{"formula": "Cd4ZnTe5 (cadmium zinc telluride)", "sg": "I-4, No. 82", "case": "(100) surface, 5.1 Å slab", "xc": "HSE06", "theoretical bandgap energy [eV]": 2.3, "expt.": "bulk Cd4ZnTe5 (alloy, F-43m): band gap 1.57 eV (300 K, optical transmission cut-on)"}
{"formula": "Ge2 S2 Se8 Sn3", "sg": "Cm, No. 8", "case": "nanosheet, 1L", "xc": "sX-LDA", "theoretical bandgap energy [eV]": 0.7}